Computed values

Compound; Space group; lab value; Functional; Volume [Å³/atom]
barium tellurite (BaTeO₃); #160; BaTeO3 (P21/m): volume 18.76 Å³/atom (diffraction); r²SCAN+rVV10; 17.0
KTl₂; #74; -; GGA-PBE; 36.7
LiYPt₂; #225; -; r²SCAN; 17.9
K₂CaCdP₂; #72; -; r²SCAN; 28.4